First-principles data

TiTa<sub>2</sub>Nb<sub>3</sub>N<sub>6</sub> (P3m1)
functional: HSE06
volume: 10.5 Å³/atom

Co3Al (Pm-3m)
functional: HSE06
volume: 11.9 Å³/atom

SrCaLa4C2Sn2 (I4/mmm)
functional: r2SCAN
volume: 28.2 Å³/atom

SrPdO<sub>3</sub> (P6<sub>3</sub>22)
functional: PBEsol
volume: 14.9 Å³/atom

Ca<sub>4</sub>SeTe<sub>3</sub> (Cmmm)
functional: SevenNet-l3i5 (machine-learned potential)
volume: 31.1 Å³/atom

ScNiAl<sub>2</sub> (Cmcm)
functional: BEEF-vdW
volume: 16.0 Å³/atom

KCdGaTe<sub>3</sub> (P1)
functional: PBEsol
volume: 37.4 Å³/atom

Y<sub>2</sub>PdAg (P4/mmm)
functional: r2SCAN
volume: 22.6 Å³/atom

HfIr<sub>3</sub> (Pm-3m)
functional: rMS-RPBEl
volume: 15.1 Å³/atom
measured: volume 15.13 Å³/atom (diffraction)

LuScAs<sub>2</sub>O<sub>8</sub> (I-4m2)
functional: PET-MAD-S 1.6 (machine-learned potential)
volume: 12.1 Å³/atom

La<sub>3</sub>YLu<sub>2</sub>Se<sub>3</sub>S<sub>3</sub> (Cm)
functional: HSE12s
volume: 23.9 Å³/atom

β-cristobalite-type GeO<sub>2</sub> (I-42d), uniaxial strain ∥ [001]: +2.4%
functional: PBEsol
volume: 16.1 Å³/atom
measured: unstrained GeO2 (P42/mnm): volume 9.20 Å³/atom (diffraction)

MgZnO<sub>2</sub> (R-3m)
functional: PET-MAD-S 1.6+D3(BJ) (machine-learned potential)
volume: 9.4 Å³/atom

Hg<sub>2</sub>OS (Cm)
functional: r2SCAN
volume: 20.6 Å³/atom

HfPd2Al (P63/mmc)
functional: r2SCAN
volume: 16.8 Å³/atom

HfTi<sub>2</sub>N<sub>2</sub> (Immm), 7.5 GPa
functional: PBEsol
volume: 11.7 Å³/atom

PdAu<sub>3</sub>N (Pm-3m)
functional: SevenNet-l3i5 (machine-learned potential)
volume: 15.6 Å³/atom

AlZrCN (R3m)
functional: r2SCAN
volume: 11.0 Å³/atom

Cd<sub>3</sub>SnSe<sub>4</sub> (I-42m)
functional: MACE-MPA-0 (machine-learned potential)
volume: 32.6 Å³/atom

Al<sub>3</sub>GaN<sub>4</sub> (P-43m)
functional: r2SCAN
volume: 10.7 Å³/atom

Mg<sub>2</sub>GeO<sub>4</sub> (Imma), uniaxial strain ∥ [001]: +2%
functional: PET-OMat-S (machine-learned potential)
volume: 10.7 Å³/atom
measured: unstrained Mg2GeO4 (Fd-3m): volume 10.01 Å³/atom (diffraction)

LuNi<sub>4</sub>Au (F-43m)
functional: HSE06
volume: 13.5 Å³/atom

PbZn<sub>3</sub>Te<sub>4</sub> (P-43m)
functional: optB88-vdW
volume: 34.5 Å³/atom

GeSi<sub>2</sub> (P-3m1), biaxial ε<sub>∥</sub> = +0.5%, (0001) plane
functional: MACE-MPA-0 (machine-learned potential)
volume: 21.4 Å³/atom

LiTaF6 (Fm-3m)
functional: LDA
volume: 14.1 Å³/atom

CaYZn (I4mm)
functional: SevenNet-l3i5 (machine-learned potential)
volume: 28.3 Å³/atom

MgTiPdIn (P4mm)
functional: PET-OMat-S (machine-learned potential)
volume: 18.6 Å³/atom

InAl<sub>2</sub>P<sub>3</sub> (I-4m2)
functional: PBEsol
volume: 22.0 Å³/atom

MgRh<sub>2</sub>In (Fm-3m)
functional: r²SCAN+SOC
volume: 15.6 Å³/atom

GaTe (R-3m), uniaxial strain ∥ [11-20]: +1.5%
functional: r²SCAN+D3(BJ)
volume: 30.7 Å³/atom
measured: unstrained GaTe (C2/m): volume 29.94 Å³/atom (diffraction)

TiTaN<sub>2</sub> (P-3m1)
functional: r2SCAN
volume: 10.3 Å³/atom

Cu<sub>2</sub>ZnHfS<sub>4</sub> (I-42m), biaxial ε<sub>∥</sub> = +0.8%, (001) plane
functional: PET-MAD-S 1.6+D3(BJ) (machine-learned potential)
volume: 19.4 Å³/atom